With DFT (r2SCAN), we obtain for LiV3O6 (R3, No. 146) a max. atomic moment of 1.23 Bohr magnetons, a saturation magnetisation μ_0M_s of 0.49 T, a magnitude of the spin polarisation of the Fermi-level density of states of 100 % and an energetic preference for ferromagnetism over the lowest-lying alternative ordering of 36.8 meV per magnetic atom. With DFT (r2SCAN), we obtain for EuMg2N2 (P-3m1) a max. atomic moment of 6.70 Bohr magnetons, a saturation magnetisation μ_0M_s of 1.18 T, a magnitude of the spin polarisation of the Fermi-level density of states of 100 % and an energetic preference for ferromagnetism over the lowest-lying alternative ordering of 0.0 meV per magnetic atom. Calculations on CuMn2Se3 (Cmc21, No. 36) with r2SCAN+rVV10 yield a max. atomic moment of 4.17 Bohr magnetons, a saturation magnetisation μ_0M_s of 0.76 T, a magnitude of the spin polarisation of the Fermi-level density of states of 100 % and an energetic preference for ferromagnetism over the lowest-lying alternative ordering of 22 meV per magnetic atom. With DFT (r2SCAN), we obtain for ScFe3C2 (P6/mmm, No. 191) (remark: the magnetic order is undecided) a max. atomic moment of 1.02 Bohr magnetons, a saturation magnetisation μ_0M_s of 0.51 T, a magnitude of the spin polarisation of the Fermi-level density of states of 49 % and an energetic preference for ferromagnetism over the lowest-lying alternative ordering of 3 meV per magnetic atom. With r2SCAN+rVV10, we obtain for rubidium hexachlorotechnetate(IV) (Fm-3m, No. 225) a max. atomic moment of 2.07 Bohr magnetons, a saturation magnetisation μ_0M_s of 0.00 T and an energetic preference for ferromagnetism over the lowest-lying alternative ordering of -10 meV per magnetic atom. With r2SCAN+U, we obtain for KMnPdF5 (Amm2, No. 38) a max. atomic moment of 4.16 Bohr magnetons, a saturation magnetisation μ_0M_s of 0.00 T and an energetic preference for ferromagnetism over the lowest-lying alternative ordering of -159 meV per magnetic atom. With DFT (r2SCAN), we obtain for BaPbV2O6 (I4mm, No. 107) a max. atomic moment of 0.69 Bohr magnetons, a saturation magnetisation μ_0M_s of 0.00 T and an energetic preference for ferromagnetism over the lowest-lying alternative ordering of -31 meV per magnetic atom. Calculations on LiGd2BeAl2 (C2/m, No. 12) with DFT (r2SCAN) yield a max. atomic moment of 7.40 Bohr magnetons, a saturation magnetisation μ_0M_s of 0.00 T, a magnitude of the spin polarisation of the Fermi-level density of states of 0.0 % and an energetic preference for ferromagnetism over the lowest-lying alternative ordering of -64 meV per magnetic atom. With DFT (r2SCAN), we obtain for CsTiTe2 (C2/c, No. 15) (remark: the magnetic order is undecided) a max. atomic moment of 0.90 Bohr magnetons, a saturation magnetisation μ_0M_s of 0.07 T and an energetic preference for ferromagnetism over the lowest-lying alternative ordering of 0.0 meV per magnetic atom. Calculations on silver chromium disulfide (R3m, No. 160) with DFT (r2SCAN) yield a max. atomic moment of 2.76 Bohr magnetons, a saturation magnetisation μ_0M_s of 0.00 T and an energetic preference for ferromagnetism over the lowest-lying alternative ordering of -3 meV per magnetic atom. Experiment gives AgCrS2 (R3m) an ordered moment of 2.66 μB (for Cr, at 1.5 K, by neutron diffraction, on a powder). With DFT (r2SCAN), we obtain for CaFeC2 (Amm2, No. 38) a max. atomic moment of 2.30 Bohr magnetons, a saturation magnetisation μ_0M_s of 0.00 T and an energetic preference for ferromagnetism over the lowest-lying alternative ordering of -15.5 meV per magnetic atom. Calculations on Rb2FeCl4 (I4/mmm) with r2SCAN+U+rVV10 yield a max. atomic moment of 3.59 Bohr magnetons, a saturation magnetisation μ_0M_s of 0.00 T and an energetic preference for ferromagnetism over the lowest-lying alternative ordering of -43 meV per magnetic atom. Calculations on Ba6Fe3Ge5Te5 (R-3m, No. 166) with DFT (r2SCAN) (remark: the magnetic order is undecided) yield a max. atomic moment of 2.57 Bohr magnetons, a saturation magnetisation μ_0M_s of 0.14 T, a magnitude of the spin polarisation of the Fermi-level density of states of 36 % and an energetic preference for ferromagnetism over the lowest-lying alternative ordering of 0.0 meV per magnetic atom. Calculations on AmCrB4 (Cmmm) with DFT (r2SCAN) yield a max. atomic moment of 5.73 Bohr magnetons, a saturation magnetisation μ_0M_s of 0.00 T, a magnitude of the spin polarisation of the Fermi-level density of states of 0.0 % and an energetic preference for ferromagnetism over the lowest-lying alternative ordering of -35.3 meV per magnetic atom. With DFT (r2SCAN), we obtain for CeScGe (I4/mmm, No. 139) a max. atomic moment of 1.23 Bohr magnetons, a saturation magnetisation μ_0M_s of 0.32 T, a magnitude of the spin polarisation of the Fermi-level density of states of 75 % and an energetic preference for ferromagnetism over the lowest-lying alternative ordering of -17 meV per magnetic atom. As measured, CeScGe (P-1) has an ordered moment of 1.42 μB (for Ce, 1.5 K, neutron powder diffraction). Calculations on Li3Fe2O5 (C2) with r2SCAN+U yield a max. atomic moment of 3.96 Bohr magnetons, a saturation magnetisation μ_0M_s of 0.53 T and an energetic preference for ferromagnetism over the lowest-lying alternative ordering of -45 meV per magnetic atom. Calculations on Cs2Ag2F5 (P4/mmm, No. 123) with DFT (r2SCAN) (remark: the magnetic order is undecided) yield a max. atomic moment of 0.19 Bohr magnetons, a saturation magnetisation μ_0M_s of 0.00 T, a magnitude of the spin polarisation of the Fermi-level density of states of 0.0 % and an energetic preference for ferromagnetism over the lowest-lying alternative ordering of -1 meV per magnetic atom. With DFT (r2SCAN), we obtain for ScCoGe (Pnma, No. 62) a max. atomic moment of 0.98 Bohr magnetons, a saturation magnetisation μ_0M_s of 0.00 T, a magnitude of the spin polarisation of the Fermi-level density of states of 0.0 % and an energetic preference for ferromagnetism over the lowest-lying alternative ordering of -38 meV per magnetic atom. With DFT (r2SCAN), we obtain for Li2MnOSe (Pmma, No. 51) a max. atomic moment of 3.88 Bohr magnetons, a saturation magnetisation μ_0M_s of 0.00 T and an energetic preference for ferromagnetism over the lowest-lying alternative ordering of -136 meV per magnetic atom. Calculations on KNi2S2 (I4/mmm, No. 139) with DFT (PBE) yield a max. atomic moment of 0.61 Bohr magnetons, a saturation magnetisation μ_0M_s of 0.00 T, a magnitude of the spin polarisation of the Fermi-level density of states of 0.0 % and an energetic preference for ferromagnetism over the lowest-lying alternative ordering of -8 meV per magnetic atom. Calculations on Li3Cu2O4 (C2/m, No. 12) with r2SCANh yield a max. atomic moment of 0.69 Bohr magnetons and a saturation magnetisation μ_0M_s of 0.00 T. Calculations on Cr2MnP (I-42m, No. 121) with DFT (PBE) yield a max. atomic moment of 1.39 Bohr magnetons, a saturation magnetisation μ_0M_s of 0.00 T, a magnitude of the spin polarisation of the Fermi-level density of states of 0.0 % and an energetic preference for ferromagnetism over the lowest-lying alternative ordering of 0.0 meV per magnetic atom. With r2SCAN+U, we obtain for MnFeO3 (Pna21, No. 33) a max. atomic moment of 3.84 Bohr magnetons, a saturation magnetisation μ_0M_s of 0.00 T and an energetic preference for ferromagnetism over the lowest-lying alternative ordering of -121 meV per magnetic atom. With DFT (r2SCAN), we obtain for VMnRu2 (Fm-3m) a max. atomic moment of 3.56 Bohr magnetons, a saturation magnetisation μ_0M_s of 0.88 T, a magnitude of the spin polarisation of the Fermi-level density of states of 84 % and an energetic preference for ferromagnetism over the lowest-lying alternative ordering of 20 meV per magnetic atom.